Simulation summary

TaMoS4, 2D sheet, both in-plane lattice constants changed by +4.5% | PBEsol | WF 6.12 eV
NbTi2S6 (space group #164), at a pressure of 3 GPa | rev-vdW-DF2 | density of states N(E) averaged over approximately E_F ± 0.2 eV 0.366 states/eV per atom
Pb2HfTiO6 (space group #99), (100) plane strained biaxially by +1.5%, remaining dimensions unchanged | PBE | avg. NN distance r_NN 2.061 angstrom | d_min(O–first shell) 1.749 angstrom | maximum first-shell O–neighbour separation r_max 2.103 angstrom
ordered Ta0.5Nb0.5Sb (space group #44), -1.6% biaxial strain parallel to (100) | PET-OMAD-S (machine-learned potential) | volume 20.5 A^3/atom
vacancy-ordered double perovskite cesium hexachlorotellurate, +2% biaxial strain parallel to (001) | PBEsol | total (electronic + ionic) dielectric constant 7.7
scheelite-type yttrium orthovanadate | B3LYP | calculated minimum direct band gap 4.552 eV [lab value: YVO4 (zircon, I41/amd): band gap = 3.8 eV (single crystal, optical absorption and reflectance)]
K2TeBr3I3 (space group R3m) | HSE06@PBE | calculated band gap 2.06 eV
indium monoselenide, 2D sheet | PBEsol (remark: without LO-TO splitting) | highest phonon wavenumber at q = 0 (without LO–TO splitting) 228 cm^-1
AgAuRe2O8 (space group #82) | PBEsol | volume 13.6 A^3/atom
ordered TiSi0.5Ge0.5 (space group #47), (001) plane strained biaxially by -1.5%, remaining dimensions unchanged | PET-OMAD-S (machine-learned potential) | strain energy E_s 7.871 meV atom⁻¹ | mean in-plane stress (negative in compression) -5.837 GPa
InGaAlSb3 (space group #156) | PBEsol | volume 30.7 A^3/atom
Sn2Si2CGe3 (space group #160), -3% biaxial strain parallel to (0001) | PET-MAD-S 1.6 (machine-learned potential) | volume 20.7 A^3/atom
rutile germania (space group #136), +1.5% axial strain in the [001] direction | PBEsol | strain energy E_s 2.553 meV atom⁻¹ | σ (uniaxial, tension positive) 5.867 GPa
Pb2LaTaO6 (space group #12), lattice parameters set to Ba2LaTaO6 values | revPBE | directional harmonic mean hole mass ⟨1/m_h*⟩⁻¹ 0.900 m₀
ScAlGaN3 (space group #15) | HSEsol | calculated band gap 3.26 eV
ordered Ga1.5Al0.5O3 (space group #146) | HSE06@PBE | calculated band gap 4.66 eV [lab value: Ga1.5Al0.5O3 (alloy, monoclinic beta, C2/m): band gap = 5.15 eV (film, XPS energy loss onset)]
HfNiGe (space group F-43m), +2% biaxial strain in the (001) plane, other dimensions held | PBEsol (remark: without LO-TO splitting) | highest phonon wavenumber at q = 0 (without LO–TO splitting) 232 cm^-1
ordered Ge0.2Si0.8 (space group #12), +3% axial strain in the [010] direction | PBE | a-axis length 12.90 angstrom | b-axis lattice constant 4.025 angstrom | cell parameter along the c axis 9.510 angstrom | ρ_calc 2.873 g/cm3 | avg. NN distance r_NN 2.379 angstrom | d_min(Si–first shell) 2.367 angstrom
L12 Ni3Fe (space group #221), -0.5% axial strain in the [001] direction | LDA (remark: doubtful) | density of states N(E) averaged over approximately E_F ± 0.2 eV 0.826 states/eV per atom
SrCuMnAs2 (space group #119) | LAK | magnetization M 0.80 μB/atom
Na2SnPbI6 (space group P4/mmm) | PET-MAD-S 1.6 (machine-learned potential) (remark: without LO-TO splitting) | highest phonon wavenumber at q = 0 (without LO–TO splitting) 129 cm^-1
MnCoAs (space group #129) | r2SCAN (remark: doubtful) | density of states N(E) averaged over approximately E_F ± 0.2 eV 0.249 states/eV per atom | DOS spin polarization near E_F -12.74 %
zinc metastannate (space group #12), +4.5% axial strain in the [001] direction | rigid-ion Morse (force field) | strain energy E_s 9.319 meV atom⁻¹ | σ (uniaxial, tension positive) 5.643 GPa
ordered Cs0.5Rb0.5Au (space group #225) | rev-vdW-DF2 | ΔE_f -0.30 eV per atom